DFT results

revTPSS predicts that ZrNb3Si4 (space group No. 6) has a density of states within about 0.2 eV of the Fermi energy of 0.550 states/eV per atom.
GGA-PBE gives CrMoO6 (space group No. 123) (at a pressure of 7.5 GPa) a density of states within about 0.2 eV of the Fermi energy of 0.448 states/eV per atom.
DFT-LDA gives NiAs-type PtBi (space group P63/mmc) a density of states within about 0.2 eV of the Fermi energy of 0.464 states/eV per atom and an average v_F of 8.983 10⁵ m/s.
r²SCAN gives IrAl2 (space group No. 123) (+1% (001) biaxial strain) a density of states within about 0.2 eV of the Fermi energy of 0.270 states/eV per atom and an average v_F of 9.650 10⁵ m/s.
r²SCAN gives A15 V3Ga (space group Pm-3n) (spins ferromagnetic) a density of states within about 0.2 eV of the Fermi energy of 1.117 states/eV per atom, a DOS spin polarization near E_F of -46.68 % and a maximum site-projected spin moment of 0.539 μB.
GGA-PBE gives TaV2CN2 (space group No. 38) (-0.8% (001) biaxial strain) a density of states within about 0.2 eV of the Fermi energy of 0.601 states/eV per atom, a strain energy per atom of 2.928 meV/atom and a direction-averaged in-plane stress σ_ip (positive for tension) of -6.000 GPa.
TPSS predicts that CoNi2Si6 (space group No. 164) (+0.75% (0001) biaxial strain) has a density of states within about 0.2 eV of the Fermi energy of 0.201 states/eV per atom.
DFT-LDA gives MgFeO2 (space group R-3m) (+1% uniaxial strain along [1-100]) a density of states within about 0.2 eV of the Fermi energy of 0.444 states/eV per atom, an average v_F of 1.915 10⁵ m/s, a DOS spin polarization near E_F of -100 % and a maximum site-projected spin moment of 3.649 μB.
LAK predicts that RuPtS4 (space group No. 65) has a density of states within about 0.2 eV of the Fermi energy of 0.797 states/eV per atom.
DFT-LDA predicts that B2 TiCo (space group No. 221) (uniaxially strained by -2.25% along [111]) (remark: doubtful) has a density of states within about 0.2 eV of the Fermi energy of 1.294 states/eV per atom, an average v_F of 3.391 10⁵ m/s, a strain energy per atom of 3.467 meV/atom and a uniaxial stress σ (positive in tension) of -4.160 GPa.
r²SCAN gives Pb4C3Ge (space group P-4m2) (at 6 GPa) a density of states within about 0.2 eV of the Fermi energy of 0.182 states/eV per atom.
GGA-PBEsol predicts that Heusler FeCo2In (space group No. 225) (at a pressure of 6 GPa) (remark: doubtful) has a density of states within about 0.2 eV of the Fermi energy of 0.312 states/eV per atom and a DOS spin polarization near E_F of 31.63 %.
revPBE gives Ta2TiC3 (space group No. 71) a density of states within about 0.2 eV of the Fermi energy of 0.307 states/eV per atom.
GGA-PBE predicts that Cr2PtSe2Te4 (space group No. 156) has a density of states within about 0.2 eV of the Fermi energy of 0.418 states/eV per atom, a DOS spin polarization near E_F of 40.07 % and a maximum site-projected spin moment of 2.760 μB.
r²SCAN predicts that HfTaSSe3 (space group No. 156) has a density of states within about 0.2 eV of the Fermi energy of 0.377 states/eV per atom.
GGA-PBE predicts that In2VCS (space group No. 187) has a density of states within about 0.2 eV of the Fermi energy of 0.640 states/eV per atom, a DOS spin polarization near E_F of 51.09 % and a maximum site-projected spin moment of 0.793 μB.
rSCAN predicts that Mn3Co3Sn2 (space group No. 115) has a density of states within about 0.2 eV of the Fermi energy of 0.531 states/eV per atom, a DOS spin polarization near E_F of -16.09 % and a maximum site-projected spin moment of 3.464 μB.
GGA-PBE gives PtPd2NiSi4 (space group No. 6) a density of states within about 0.2 eV of the Fermi energy of 0.264 states/eV per atom.
Experiment gives FeB (Pnma) an ordered moment of 1.1 μB (for Fe, 4 K, magnetisation). GGA-PBE gives beta-FeB (spins antiparallel between neighbouring (010) planes) a density of states within about 0.2 eV of the Fermi energy of 0.833 states/eV per atom, a maximum site-projected spin moment of 1.117 μB and an energy difference E − E(FM start) of 57.57 meV per Fe atom.
GGA-PBE gives SiC (space group No. 51) (at a pressure of 4 GPa) a density of states within about 0.2 eV of the Fermi energy of 0.185 states/eV per atom and an average v_F of 8.448 10⁵ m/s.
LAK predicts that VWC2 (space group No. 25) has a density of states within about 0.2 eV of the Fermi energy of 0.750 states/eV per atom and an average v_F of 2.842 10⁵ m/s.
GGA-PBE predicts that Ta5Al2C3 (space group No. 166) (-1% (0001) biaxial strain) has a density of states within about 0.2 eV of the Fermi energy of 0.170 states/eV per atom, a strain energy per atom of 3.903 meV/atom and a direction-averaged in-plane stress σ_ip (positive for tension) of -4.637 GPa.
GGA-PBEsol predicts that InGaPSb (space group No. 156) (shear strain of +1.5% between the [1-100] and [11-20] directions) has a density of states within about 0.2 eV of the Fermi energy of 0.176 states/eV per atom, an average v_F of 3.518 10⁵ m/s, a strain energy per atom of 0.311 meV/atom and a tangential stress of 0.265 GPa.
GGA-PBE gives V2S5 (space group No. 139) a density of states within about 0.2 eV of the Fermi energy of 0.674 states/eV per atom and a total-energy difference E − E_Cmmm of 56.88 meV/atom.